Relaxed structures from a DFT study of interstitial Ar in BN (F-43m)

They can include metastable forms and reference structures, such as a clean host or a free molecule. Learned potentials proposed many of the starting structures, and made any amorphous part.

A periodic cell (ArB64N64, charge -1, net moment 1 μB), relaxed in r2SCAN with forces of up to 0.19 eV/Å left:
129
Lattice="-7.2194 0 7.2194 0 7.2194 7.2194 -7.2194 7.2194 0" pbc="T T T"
B -3.578 1.795 1.796
B -5.383 3.591 1.81
B -7.203 5.392 1.812
B -9 7.208 1.799
B -5.411 7.199 1.788
N -2.674 2.695 2.696
N -4.473 4.503 2.694
N -6.298 6.298 2.698
N -8.098 8.108 2.698
B -5.369 1.79 3.602
B -3.574 3.598 3.599
B -9.011 5.398 3.628
B -5.366 5.412 3.606
B -10.799 7.203 3.605
B -7.203 7.194 3.609
B -3.637 7.183 3.597
B -8.998 9.009 3.602
B -5.431 9.01 3.601
B -7.132 3.69 3.713
N -4.463 2.696 4.507
N -2.669 4.502 4.499
N -6.204 4.561 4.517
N -8.094 6.298 4.513
N -4.493 6.291 4.495
N -9.895 8.105 4.504
N -6.305 8.101 4.506
N -8.097 9.913 4.504
N -7.83 3.045 4.85
B -5.346 3.612 5.423
B -10.804 5.412 5.416
B -3.572 5.405 5.401
B -12.604 7.217 5.401
B -8.996 7.191 5.412
B -5.393 7.197 5.411
B -10.792 9.007 5.41
B -7.2 9.007 5.414
B -8.996 10.815 5.409
B -5.429 10.834 5.424
B -7.133 1.905 5.5
B -7.182 5.396 5.454
B -3.692 8.993 5.501
N -4.45 4.506 6.315
N -9.9 6.298 6.307
N -6.254 6.31 6.302
N -2.671 6.309 6.304
N -11.694 8.104 6.311
N -8.091 8.099 6.31
N -4.528 8.094 6.337
N -9.889 9.909 6.314
N -6.308 9.918 6.32
N -8.101 11.722 6.312
N -6.205 2.708 6.371
N -7.997 4.587 6.396
B -7.204 0 7.202
B -9.011 1.816 7.208
B -10.805 3.604 7.224
B -7.184 3.643 7.207
B -12.619 5.404 7.217
B -8.958 5.358 7.171
B -5.366 5.398 7.211
B -10.795 7.197 7.209
B -7.167 7.175 7.182
B -3.576 7.207 7.214
B -12.586 9.015 7.222
B -8.997 8.994 7.222
B -5.373 9.01 7.202
B -10.791 10.811 7.218
B -7.204 10.813 7.229
B -8.997 12.623 7.216
N -8.09 6.236 8.046
N -6.201 8.091 8.039
N -8.095 2.704 8.107
N -9.9 4.497 8.107
N -6.256 4.491 8.12
N -11.712 6.302 8.111
N -4.451 6.295 8.104
N -13.519 8.11 8.106
N -9.895 8.1 8.12
N -2.678 8.11 8.114
N -11.712 9.907 8.1
N -8.097 9.881 8.136
N -4.489 9.918 8.119
N -9.889 11.713 8.122
N -6.302 11.713 8.125
N -8.1 13.524 8.113
B -8.954 7.123 8.934
B -7.088 8.927 8.908
B -8.997 3.601 9.002
B -10.794 5.399 9.007
B -7.168 5.37 8.986
B -5.337 7.184 8.996
B -14.424 9.017 9.005
B -10.858 9.007 8.994
B -12.613 10.819 9.009
B -10.797 12.622 9.019
B -9.021 10.8 9.052
N -7.755 7.713 9.523
N -8.092 4.501 9.91
N -6.202 6.227 9.899
N -9.892 6.311 9.908
N -11.745 8.097 9.907
N -4.467 8.104 9.912
N -13.526 9.917 9.911
N -6.264 9.9 9.922
N -10.131 9.997 9.861
N -11.747 11.747 9.905
N -9.897 13.524 9.918
N -8.104 11.704 9.956
B -7.087 7.095 10.737
Ar -8.334 8.923 10.744
B -8.996 5.409 10.808
B -14.42 10.822 10.819
B -10.911 10.91 10.804
B -12.592 12.611 10.82
B -9.827 9.38 11.189
N -8.097 6.326 11.689
N -6.264 8.11 11.711
N -11.8 9.928 11.738
N -13.528 11.732 11.727
N -9.967 11.762 11.699
N -11.708 13.527 11.728
N -10.131 8.053 11.806
B -9.294 10.49 12.301
B -7.205 5.419 12.624
B -9.022 7.239 12.614
N -8.104 8.148 13.51
N -11.724 11.726 13.536
N -13.521 13.535 13.523
N -9.969 9.889 13.571

A periodic cell (ArB64N64), relaxed in r2SCAN with forces of up to 0.50 eV/Å left:
129
Lattice="-7.2194 0 7.2194 0 7.2194 7.2194 -7.2194 7.2194 0" pbc="T T T"
Ar -7.209 7.249 0.816
N -2.707 2.711 2.692
N -4.524 4.528 2.691
N -6.318 6.329 2.738
N -8.125 8.136 2.738
B -1.81 1.815 3.619
B -3.62 3.617 3.594
B -0.007 3.635 3.633
B -9.043 5.412 3.642
B -5.42 5.424 3.619
B -7.223 7.231 3.637
B -3.599 7.228 3.633
B -5.401 9.054 3.655
N -4.518 2.716 4.489
N -6.323 4.522 4.502
N -2.723 4.512 4.495
N -8.132 6.322 4.519
N -4.517 6.319 4.518
N -9.932 8.132 4.502
N -6.318 8.137 4.526
N -8.136 9.938 4.518
B -3.614 1.816 5.404
B -9.031 3.623 5.413
B -5.419 3.621 5.404
B -1.83 3.608 5.411
B -10.831 5.424 5.413
B -7.224 5.421 5.415
B -3.628 5.405 5.41
B -9.034 7.231 5.415
B -5.419 7.224 5.421
B -7.23 9.035 5.42
B -3.611 9.03 5.421
B -5.425 10.843 5.42
N -6.359 2.744 6.238
N -11.711 8.095 6.238
N -8.127 4.519 6.312
N -4.527 4.508 6.311
N -9.935 6.328 6.313
N -6.322 6.322 6.314
N -2.724 6.311 6.3
N -8.133 8.132 6.314
N -4.514 8.127 6.319
N -9.947 9.928 6.311
N -6.328 9.941 6.318
N -8.142 11.731 6.301
B -5.759 1.477 6.879
B -10.833 3.621 7.216
B -7.204 3.617 7.201
B -1.887 5.349 7.197
B -9.029 5.425 7.211
B -5.42 5.408 7.215
B -7.228 7.226 7.212
B -3.617 7.211 7.21
B -10.838 7.25 7.201
B -9.047 9.034 7.214
B -5.423 9.032 7.215
B -10.883 10.791 7.246
B -7.243 10.838 7.211
N -8.092 2.704 8.112
N -9.933 4.521 8.111
N -6.315 4.513 8.116
N -8.131 6.324 8.11
N -4.517 6.316 8.116
N -11.751 6.362 8.112
N -9.942 8.139 8.115
N -6.325 8.13 8.111
N -2.698 8.106 8.111
N -8.138 9.937 8.115
N -4.517 9.938 8.108
N -9.976 11.698 8.123
N -6.349 11.758 8.11
N -11.668 10.006 8.219
N -8.419 13.255 8.29
N -13.205 8.469 8.358
B -9.026 3.615 9.015
B -10.84 5.429 9.014
B -7.224 5.413 9.007
B -3.638 5.4 9.034
B -9.042 7.231 9.007
B -5.42 7.223 9.009
B -7.231 9.035 9.009
B -3.609 9.034 9.012
B -10.828 9.078 9.035
B -12.596 10.846 9.035
B -9.054 10.816 9.034
B -5.421 10.845 9.011
B -1.927 7.173 9.096
B -12.497 7.315 9.112
B -14.359 9.177 9.111
B -7.283 12.527 9.096
N -8.131 4.514 9.913
N -9.941 6.324 9.913
N -6.323 6.316 9.904
N -8.138 8.131 9.903
N -4.509 8.13 9.902
N -9.921 9.935 9.948
N -6.325 9.945 9.903
N -11.739 11.753 9.948
N -11.666 8.149 10.01
N -13.526 10.008 10.009
N -8.144 11.692 9.975
N -9.981 13.53 9.975
B -9.043 5.412 10.802
B -5.418 5.414 10.813
B -7.233 7.222 10.78
B -3.62 7.225 10.828
B -9.04 9.036 10.813
B -5.41 9.045 10.786
B -10.832 10.842 10.841
B -7.229 10.834 10.828
N -6.32 8.136 11.642
N -8.144 6.311 11.684
N -9.944 8.125 11.717
N -8.147 9.963 11.679
N -13.55 11.73 11.717
N -9.936 11.738 11.75
N -11.711 13.527 11.679
N -11.727 9.947 11.758
B -5.339 7.194 12.518
B -7.261 9.117 12.518
B -7.241 5.387 12.57
B -9.068 7.214 12.57
N -8.198 8.183 13.33
N -13.492 13.476 13.331
N -9.924 9.932 13.54
N -11.741 11.749 13.54
B -6.897 7.558 13.617
B -9.007 9.02 14.414
B -12.653 12.666 14.413

A periodic cell (ArB140N140), relaxed in r2SCAN:
281
Lattice="0 -10.829 -7.2194 10.829 7.2194 0 7.2194 0 10.829" pbc="T T T"
N 9.898 -4.464 -6.395
N 0.903 -9.917 -6.329
N 2.709 -8.122 -6.315
B 3.609 -9.034 -5.41
B 1.806 -7.222 -5.414
B 5.413 -7.227 -5.418
B 7.214 -5.421 -5.427
B 9.02 -3.594 -5.429
B 10.832 -1.801 -5.419
N 2.71 -9.93 -4.511
N 0.904 -8.123 -4.515
N 4.516 -8.125 -4.515
N 2.711 -6.32 -4.514
N 6.322 -6.324 -4.517
N 4.516 -4.516 -4.513
N 8.131 -4.519 -4.52
N 6.32 -2.71 -4.512
N 9.928 -2.707 -4.521
B 1.813 -9.034 -3.613
B 3.615 -7.227 -3.614
B 7.219 -7.233 -3.617
B 1.806 -5.423 -3.615
B 5.423 -5.422 -3.615
B 9.048 -5.425 -3.635
B 3.613 -3.616 -3.612
B 7.229 -3.616 -3.615
B 10.854 -3.609 -3.627
B 5.418 -1.812 -3.61
B 9.029 -1.81 -3.616
B 10.83 -0.008 -3.616
N 2.716 -8.126 -2.713
N 6.324 -8.123 -2.704
N 4.521 -6.322 -2.714
N 8.14 -6.346 -2.711
N 2.713 -4.521 -2.714
N 6.333 -4.522 -2.715
N 9.967 -4.523 -2.709
N 4.52 -2.716 -2.713
N 8.132 -2.717 -2.713
N 11.745 -2.71 -2.712
N 6.319 -0.91 -2.709
N 9.928 -0.912 -2.714
N 8.116 0.893 -2.71
N 11.733 0.892 -2.716
B 3.627 -9.015 -1.797
B 5.421 -7.219 -1.803
B 3.62 -5.424 -1.818
B 7.231 -5.418 -1.805
B 1.81 -3.622 -1.815
B 5.43 -3.618 -1.817
B 9.035 -3.615 -1.804
B 12.701 -3.578 -1.789
B 3.617 -1.819 -1.805
B 7.224 -1.815 -1.809
B 10.839 -1.818 -1.813
B 5.415 -0.012 -1.8
B 9.022 -0.014 -1.815
B 12.64 -0.015 -1.819
B 7.215 1.794 -1.803
B 10.827 1.789 -1.82
B 8.893 -7.278 -1.71
B 10.916 -5.261 -1.699
N 4.524 -8.112 -0.895
N 2.716 -6.334 -0.923
N 6.324 -6.316 -0.9
N 9.921 -6.312 -0.851
N 4.534 -4.52 -0.925
N 8.13 -4.517 -0.903
N 2.72 -2.718 -0.919
N 6.324 -2.715 -0.91
N 9.929 -2.707 -0.899
N 13.557 -2.664 -0.864
N 0.905 -0.898 -0.91
N 4.515 -0.913 -0.904
N 8.119 -0.912 -0.908
N 11.735 -0.915 -0.913
N 6.314 0.891 -0.902
N 9.922 0.884 -0.92
N 8.113 2.695 -0.911
N 11.733 2.688 -0.925
N 9.923 4.507 -0.912
N 8.053 -8.144 -0.826
N 11.759 -4.423 -0.805
B 5.409 -9.017 0.017
B 3.617 -7.217 0
B 7.187 -7.218 0.041
B 5.422 -5.415 -0.004
B 9.022 -5.407 0.026
B 3.642 -3.62 -0.038
B 7.223 -3.613 -0.001
B 10.837 -3.567 0.047
B 14.452 -3.588 0.02
B 1.82 -1.8 -0.03
B 5.418 -1.814 -0.004
B 9.02 -1.811 -0.003
B 12.643 -1.788 0.015
B 3.612 -0.006 0.001
B 7.213 -0.013 -0.003
B 10.827 -0.026 -0.025
B 5.408 1.795 -0.001
B 9.012 1.784 -0.026
B 12.643 1.776 -0.041
B 7.199 3.603 -0.02
B 10.826 3.596 -0.044
B 9.004 5.421 -0.033
B 12.656 -5.383 0.057
N 2.757 -4.548 0.821
N 11.738 4.508 0.821
N 6.301 -8.114 0.929
N 4.518 -6.317 0.904
N 8.114 -6.313 0.922
N 11.733 -6.308 0.927
N 6.319 -4.515 0.901
N 9.924 -4.499 0.925
N 13.547 -4.489 0.934
N 4.522 -2.715 0.887
N 8.119 -2.712 0.903
N 11.732 -2.676 0.936
N 15.344 -2.691 0.924
N 2.711 -0.906 0.891
N 6.313 -0.912 0.899
N 9.919 -0.91 0.898
N 13.541 -0.887 0.916
N 4.51 0.895 0.901
N 8.113 0.889 0.892
N 11.727 0.864 0.858
N 6.309 2.698 0.894
N 9.91 2.683 0.855
N 8.086 4.505 0.859
B 10.817 1.755 1.728
B 8.979 3.595 1.726
B 12.735 3.562 1.673
B 10.788 5.511 1.673
B 7.211 -9.014 1.818
B 5.407 -7.214 1.82
B 9.018 -7.217 1.821
B 3.623 -5.418 1.794
B 7.214 -5.41 1.816
B 10.827 -5.405 1.822
B 5.416 -3.61 1.801
B 9.018 -3.606 1.817
B 12.634 -3.591 1.826
B 16.241 -3.598 1.813
B 3.616 -1.804 1.799
B 7.21 -1.814 1.804
B 10.824 -1.793 1.819
B 14.436 -1.792 1.819
B 1.814 0.004 1.799
B 5.403 -0.011 1.809
B 9.009 -0.017 1.794
B 12.628 0.001 1.803
B 7.204 1.788 1.792
N 11.789 2.631 2.493
N 9.854 4.568 2.489
N 13.566 4.467 2.632
N 11.693 6.343 2.629
N 6.311 -9.905 2.704
N 8.118 -8.116 2.716
N 6.311 -6.312 2.718
N 9.925 -6.314 2.716
N 4.511 -4.512 2.705
N 8.116 -4.51 2.717
N 11.73 -4.502 2.72
N 15.33 -4.502 2.704
N 6.311 -2.714 2.709
N 9.92 -2.702 2.718
N 13.533 -2.693 2.723
N 4.508 -0.91 2.711
N 8.108 -0.916 2.706
N 11.723 -0.891 2.72
N 15.331 -0.888 2.721
N 6.307 0.891 2.703
N 9.911 0.887 2.696
N 13.528 0.913 2.711
N 8.108 2.692 2.691
B 11.158 3.936 2.776
B 12.297 5.075 3.273
B 7.217 -10.799 3.581
B 9.024 -9.021 3.613
B 7.216 -7.213 3.617
B 10.827 -7.221 3.614
B 5.408 -5.408 3.615
B 9.021 -5.413 3.616
B 12.629 -5.413 3.613
B 7.21 -3.612 3.615
B 10.824 -3.605 3.618
B 14.433 -3.6 3.615
B 5.397 -1.812 3.614
B 9.011 -1.811 3.615
B 12.627 -1.795 3.62
B 16.237 -1.791 3.615
B 7.179 -0.037 3.612
B 10.81 -0.002 3.611
B 14.429 0.01 3.619
B 8.937 1.718 3.593
B 5.417 1.803 3.614
B 12.62 1.826 3.592
B 14.437 3.627 3.601
B 3.604 -0.009 3.651
Ar 10.837 3.62 4.448
N 8.12 -6.315 4.517
N 11.731 -6.319 4.514
N 6.309 -4.511 4.519
N 9.924 -4.511 4.518
N 13.534 -4.509 4.513
N 4.504 -2.702 4.518
N 8.112 -2.711 4.519
N 11.727 -2.703 4.519
N 15.332 -2.695 4.514
N 6.295 -0.922 4.52
N 9.912 -0.908 4.521
N 13.523 -0.89 4.521
N 17.141 -0.896 4.515
N 8.053 0.835 4.521
N 4.541 0.928 4.522
N 11.696 0.917 4.518
N 15.329 0.913 4.519
N 13.52 2.744 4.518
N 13.642 6.422 4.625
N 9.628 2.411 4.704
N 12.047 4.829 4.767
B 7.215 -5.415 5.417
B 10.829 -5.417 5.415
B 5.402 -3.606 5.42
B 9.019 -3.613 5.418
B 12.633 -3.61 5.416
B 7.201 -1.819 5.423
B 10.823 -1.809 5.422
B 14.433 -1.799 5.418
B 5.411 0.003 5.431
B 8.989 -0.044 5.434
B 12.625 0.006 5.424
B 16.238 0.003 5.418
B 7.18 1.779 5.434
B 14.431 1.813 5.424
B 14.463 5.477 5.436
B 10.764 1.674 5.512
B 12.782 3.698 5.524
N 8.119 -4.516 6.319
N 6.309 -2.714 6.328
N 9.923 -2.713 6.321
N 8.104 -0.924 6.335
N 11.727 -0.907 6.325
N 15.337 -0.903 6.317
N 6.308 0.897 6.341
N 13.527 0.907 6.321
N 17.142 0.9 6.317
N 15.338 2.707 6.329
N 9.897 0.83 6.392
N 11.73 2.703 6.371
N 13.617 4.541 6.419
N 15.375 6.333 6.363
B 7.215 -3.617 7.221
B 9.019 -1.82 7.229
B 7.211 -0.007 7.238
B 14.436 -0.004 7.219
B 12.633 1.8 7.245
B 16.24 1.797 7.22
B 16.253 5.421 7.241
B 10.822 -0.038 7.26
B 9.001 1.784 7.271
B 10.827 3.613 7.261
B 14.472 3.616 7.268
N 8.12 -2.717 8.125
N 6.321 -0.901 8.142
N 9.924 -0.926 8.141
N 8.11 0.894 8.147
N 11.729 0.889 8.138
N 9.917 2.701 8.144
N 13.539 2.702 8.14
N 17.143 2.698 8.12
N 15.36 4.514 8.152
B 7.221 -1.807 9.026
B 9.025 -0.006 9.035
B 10.826 1.797 9.037
B 12.631 3.609 9.034
B 16.245 3.603 9.027
B 14.439 5.422 9.035
N 9.926 0.898 9.932
N 11.727 2.703 9.931
N 13.526 4.514 9.925

A periodic cell (ArB64N64, charge -1, net moment 1 μB), relaxed in r2SCAN with forces of up to 0.22 eV/Å left:
129
Lattice="-7.2194 0 7.2194 0 7.2194 7.2194 -7.2194 7.2194 0" pbc="T T T"
Ar -7.31 7.143 0.654
B -3.598 1.81 1.787
N -2.703 2.713 2.688
N -4.522 4.533 2.687
N -6.335 6.33 2.723
N -8.124 8.119 2.723
B -3.625 0.008 3.619
B -1.8 1.808 3.606
B -7.228 3.61 3.619
B -3.614 3.622 3.592
B -0.003 3.629 3.625
B -5.427 5.435 3.606
B -7.227 7.227 3.62
B -3.607 7.232 3.626
B -5.406 9.048 3.645
B -9.052 5.403 3.655
N -4.511 2.724 4.486
N -6.319 4.528 4.501
N -2.716 4.52 4.497
N -8.133 6.321 4.522
N -4.516 6.322 4.515
N -9.927 8.136 4.5
N -6.322 8.133 4.525
N -8.132 9.939 4.516
B -3.604 1.821 5.404
B -9.03 3.621 5.416
B -5.414 3.631 5.405
B -1.822 3.616 5.416
B -10.833 5.425 5.415
B -7.223 5.422 5.413
B -3.619 5.413 5.415
B -9.033 7.232 5.413
B -5.419 7.224 5.418
B -7.23 9.035 5.418
B -3.613 9.028 5.42
B -5.427 10.842 5.42
N -6.346 2.762 6.239
N -11.694 8.108 6.239
N -8.126 4.521 6.312
N -4.521 4.515 6.309
N -9.933 6.329 6.312
N -6.322 6.324 6.315
N -2.709 6.317 6.315
N -8.131 8.132 6.316
N -4.514 8.127 6.32
N -9.94 9.934 6.309
N -6.328 9.94 6.319
N -8.136 11.745 6.315
B -5.748 1.487 6.91
B -10.833 3.622 7.215
B -7.2 3.615 7.201
B -9.03 5.424 7.21
B -5.416 5.409 7.215
B -7.227 7.227 7.214
B -3.608 7.212 7.216
B -10.84 7.254 7.2
B -9.046 9.038 7.215
B -5.42 9.034 7.215
B -10.881 10.793 7.249
B -7.242 10.847 7.216
B -9.111 12.563 7.253
N -8.089 2.699 8.104
N -9.932 4.522 8.11
N -6.312 4.515 8.114
N -8.13 6.324 8.11
N -4.516 6.316 8.12
N -11.756 6.366 8.104
N -9.94 8.142 8.114
N -6.323 8.132 8.113
N -2.689 8.097 8.112
N -8.139 9.938 8.119
N -4.515 9.94 8.11
N -10.001 11.673 8.123
N -6.358 11.766 8.112
N -11.65 10.024 8.215
N -13.185 8.49 8.373
N -8.529 13.145 8.452
B -9.016 3.607 9.007
B -10.847 5.438 9.006
B -7.22 5.411 9.006
B -9.043 7.235 9.006
B -5.415 7.224 9.01
B -7.231 9.04 9.01
B -10.84 9.079 9.031
B -12.595 10.834 9.031
B -9.063 10.808 9.045
B -5.426 10.856 9.006
B -10.865 12.61 9.045
B -12.548 7.342 9.076
B -14.333 9.126 9.076
B -7.31 12.534 9.122
B -9.139 14.365 9.121
N -8.129 4.515 9.91
N -9.94 6.326 9.909
N -6.321 6.318 9.903
N -8.136 8.133 9.903
N -4.505 8.135 9.9
N -6.32 9.949 9.901
N -11.675 8.144 10.006
N -9.926 9.926 9.957
N -13.53 9.999 10.006
N -11.747 11.748 9.957
N -8.146 11.665 10.008
N -10.009 13.528 10.008
B -9.039 5.416 10.8
B -5.419 5.415 10.819
B -7.226 7.228 10.779
B -9.039 9.036 10.819
B -5.404 9.05 10.781
B -10.837 10.836 10.844
N -6.308 8.147 11.627
N -8.14 6.315 11.683
N -9.946 8.123 11.717
N -8.142 9.965 11.682
N -13.551 11.727 11.717
N -11.709 13.532 11.682
N -11.731 9.943 11.758
N -9.942 11.732 11.758
B -5.327 7.211 12.517
B -7.244 9.128 12.518
B -7.23 5.401 12.573
B -9.054 7.224 12.573
N -8.185 8.214 13.296
N -13.46 13.49 13.296
N -9.927 9.932 13.538
N -11.742 11.747 13.538
B -6.857 7.598 13.602
B -8.997 9.019 14.409
B -12.654 12.677 14.408

A periodic cell (ArB140N140, charge -1, net moment 1 μB), relaxed in r2SCAN with forces of up to 0.10 eV/Å left:
281
Lattice="0 -10.829 -7.2194 10.829 7.2194 0 7.2194 0 10.829" pbc="T T T"
N 9.902 -4.449 -6.403
N 0.905 -9.911 -6.33
N 2.711 -8.118 -6.315
B 3.614 -9.03 -5.409
B 1.807 -7.22 -5.414
B 5.419 -7.224 -5.415
B 7.218 -5.418 -5.425
B 9.022 -3.59 -5.431
B 10.833 -1.799 -5.419
N 2.718 -9.92 -4.512
N 0.905 -8.12 -4.515
N 4.522 -8.121 -4.514
N 2.713 -6.319 -4.513
N 6.326 -6.321 -4.515
N 4.518 -4.516 -4.512
N 8.133 -4.515 -4.523
N 6.322 -2.708 -4.513
N 9.928 -2.701 -4.523
B 1.816 -9.033 -3.613
B 3.619 -7.226 -3.613
B 7.232 -7.23 -3.608
B 1.808 -5.422 -3.614
B 5.428 -5.421 -3.614
B 9.064 -5.423 -3.642
B 3.616 -3.616 -3.611
B 7.234 -3.616 -3.618
B 10.86 -3.61 -3.63
B 5.42 -1.811 -3.611
B 9.03 -1.807 -3.618
B 10.83 -0.006 -3.615
N 2.72 -8.125 -2.712
N 6.329 -8.121 -2.698
N 8.149 -6.351 -2.709
N 4.525 -6.322 -2.714
N 2.715 -4.522 -2.714
N 6.339 -4.522 -2.717
N 9.972 -4.523 -2.719
N 4.524 -2.717 -2.712
N 8.135 -2.715 -2.716
N 11.749 -2.707 -2.712
N 6.321 -0.908 -2.71
N 9.93 -0.909 -2.715
N 8.116 0.896 -2.711
N 11.735 0.893 -2.715
B 3.631 -9.015 -1.794
B 5.427 -7.218 -1.8
B 3.625 -5.424 -1.818
B 7.243 -5.424 -1.808
B 1.813 -3.623 -1.812
B 5.437 -3.619 -1.82
B 9.047 -3.622 -1.812
B 12.706 -3.584 -1.792
B 3.621 -1.823 -1.8
B 7.229 -1.814 -1.811
B 10.843 -1.818 -1.814
B 5.418 -0.007 -1.8
B 9.024 -0.011 -1.815
B 12.643 -0.015 -1.819
B 7.212 1.798 -1.806
B 10.828 1.791 -1.819
B 8.9 -7.306 -1.684
B 10.953 -5.308 -1.747
N 4.525 -8.11 -0.891
N 2.719 -6.333 -0.924
N 6.325 -6.315 -0.897
N 9.923 -6.333 -0.865
N 4.541 -4.519 -0.929
N 8.137 -4.519 -0.908
N 2.728 -2.72 -0.92
N 6.331 -2.715 -0.912
N 9.933 -2.706 -0.901
N 13.559 -2.661 -0.861
N 0.906 -0.896 -0.909
N 4.521 -0.911 -0.903
N 8.123 -0.909 -0.909
N 11.737 -0.913 -0.913
N 6.318 0.893 -0.9
N 9.924 0.887 -0.919
N 8.113 2.698 -0.911
N 11.736 2.688 -0.925
N 9.922 4.509 -0.911
N 8.022 -8.147 -0.788
N 11.757 -4.428 -0.81
B 5.404 -9.019 0.025
B 3.619 -7.217 0.002
B 5.426 -5.415 -0.006
B 9.034 -5.419 0.011
B 12.653 -5.386 0.044
B 3.651 -3.619 -0.041
B 7.231 -3.615 -0.005
B 10.842 -3.575 0.038
B 14.448 -3.59 0.023
B 1.826 -1.798 -0.034
B 5.425 -1.813 -0.005
B 9.025 -1.81 -0.004
B 12.645 -1.789 0.015
B 3.614 -0.004 0.002
B 7.219 -0.009 -0.001
B 10.829 -0.023 -0.023
B 5.413 1.798 0.002
B 9.015 1.789 -0.023
B 12.649 1.779 -0.04
B 7.2 3.605 -0.018
B 10.833 3.602 -0.043
B 9.006 5.425 -0.03
B 7.177 -7.219 0.056
N 2.773 -4.544 0.811
N 11.751 4.52 0.802
N 6.29 -8.113 0.94
N 4.521 -6.317 0.904
N 8.114 -6.313 0.923
N 11.73 -6.31 0.924
N 6.324 -4.515 0.898
N 9.927 -4.503 0.92
N 13.544 -4.49 0.935
N 4.531 -2.713 0.884
N 8.123 -2.712 0.9
N 11.733 -2.676 0.935
N 15.339 -2.693 0.929
N 2.717 -0.901 0.889
N 6.319 -0.909 0.898
N 9.922 -0.906 0.902
N 13.541 -0.886 0.917
N 4.514 0.898 0.9
N 8.12 0.894 0.897
N 11.729 0.865 0.858
N 6.314 2.7 0.9
N 9.914 2.688 0.855
N 8.087 4.508 0.86
B 10.828 1.771 1.732
B 8.996 3.606 1.731
B 12.751 3.576 1.664
B 10.804 5.526 1.665
B 7.205 -9.014 1.823
B 5.404 -7.213 1.825
B 9.018 -7.217 1.819
B 3.626 -5.416 1.792
B 7.22 -5.409 1.814
B 10.829 -5.408 1.815
B 5.42 -3.611 1.799
B 9.022 -3.61 1.811
B 12.634 -3.591 1.823
B 16.238 -3.598 1.817
B 3.623 -1.8 1.8
B 7.215 -1.814 1.802
B 10.826 -1.792 1.82
B 14.433 -1.791 1.822
B 1.819 0.01 1.802
B 5.408 -0.007 1.809
B 9.015 -0.007 1.805
B 12.629 0.004 1.805
B 7.217 1.793 1.805
N 11.826 2.646 2.453
N 9.87 4.605 2.451
N 13.582 4.476 2.627
N 11.704 6.359 2.626
N 6.308 -9.901 2.706
N 8.117 -8.115 2.718
N 6.313 -6.31 2.718
N 9.926 -6.314 2.717
N 4.515 -4.512 2.701
N 8.118 -4.509 2.717
N 11.73 -4.503 2.719
N 15.328 -4.501 2.706
N 6.314 -2.714 2.707
N 9.921 -2.704 2.717
N 13.531 -2.692 2.725
N 4.517 -0.905 2.708
N 8.108 -0.918 2.707
N 11.723 -0.889 2.721
N 15.327 -0.887 2.724
N 6.31 0.893 2.705
N 9.914 0.899 2.715
N 13.53 0.913 2.709
N 8.123 2.697 2.711
B 11.196 3.974 2.762
B 12.305 5.082 3.298
B 7.218 -10.793 3.58
B 9.025 -9.018 3.614
B 7.216 -7.212 3.616
B 10.83 -7.219 3.614
B 5.407 -5.407 3.612
B 9.023 -5.412 3.615
B 12.629 -5.412 3.612
B 7.21 -3.61 3.615
B 10.825 -3.605 3.617
B 14.432 -3.598 3.616
B 5.391 -1.817 3.616
B 9.012 -1.81 3.616
B 12.625 -1.792 3.621
B 16.234 -1.788 3.616
B 7.164 -0.053 3.616
B 10.81 0.006 3.619
B 14.426 0.014 3.619
B 5.428 1.809 3.619
B 12.619 1.839 3.585
B 14.432 3.629 3.598
B 3.62 0.005 3.652
B 8.924 1.704 3.655
Ar 10.736 3.515 4.272
N 8.12 -6.313 4.517
N 11.733 -6.316 4.516
N 6.309 -4.511 4.518
N 9.925 -4.511 4.518
N 13.533 -4.508 4.514
N 4.5 -2.705 4.516
N 8.112 -2.712 4.521
N 11.726 -2.703 4.52
N 15.33 -2.69 4.514
N 6.283 -0.934 4.523
N 9.91 -0.91 4.527
N 13.52 -0.886 4.521
N 17.141 -0.892 4.515
N 8.014 0.794 4.528
N 4.555 0.94 4.524
N 11.687 0.921 4.521
N 15.327 0.917 4.517
N 13.515 2.745 4.508
N 13.678 6.456 4.626
N 12.094 4.875 4.773
N 9.506 2.289 4.872
B 7.214 -5.414 5.417
B 10.831 -5.415 5.415
B 5.396 -3.605 5.419
B 9.018 -3.613 5.419
B 12.634 -3.608 5.417
B 7.194 -1.824 5.427
B 10.822 -1.807 5.425
B 14.43 -1.794 5.417
B 8.979 -0.057 5.45
B 5.407 0 5.436
B 12.616 0.014 5.422
B 16.235 0.008 5.416
B 14.419 1.823 5.417
B 14.455 5.479 5.434
B 10.735 1.678 5.538
B 7.171 1.77 5.451
B 12.733 3.732 5.477
N 8.12 -4.516 6.32
N 6.306 -2.718 6.331
N 9.924 -2.715 6.324
N 8.095 -0.937 6.345
N 11.727 -0.91 6.329
N 15.336 -0.898 6.315
N 13.522 0.911 6.318
N 17.142 0.902 6.316
N 15.335 2.708 6.326
N 9.894 0.796 6.43
N 6.298 0.89 6.353
N 11.708 2.703 6.356
N 13.609 4.537 6.414
N 15.373 6.331 6.368
B 7.213 -3.618 7.224
B 9.017 -1.826 7.237
B 7.205 -0.012 7.247
B 14.432 0.003 7.216
B 12.621 1.81 7.231
B 16.236 1.8 7.218
B 10.823 3.608 7.243
B 16.248 5.419 7.244
B 10.821 -0.05 7.275
B 8.991 1.774 7.287
B 14.461 3.619 7.26
N 8.119 -2.721 8.13
N 6.317 -0.904 8.148
N 11.729 0.888 8.14
N 9.915 2.698 8.149
N 13.534 2.704 8.136
N 17.142 2.699 8.12
N 9.925 -0.938 8.153
N 8.103 0.887 8.161
N 15.357 4.513 8.153
B 7.221 -1.807 9.03
B 9.024 -0.01 9.04
B 10.826 1.797 9.037
B 12.628 3.611 9.03
B 16.243 3.605 9.028
B 14.436 5.423 9.034
N 9.927 0.899 9.934
N 11.729 2.704 9.933
N 13.525 4.515 9.925
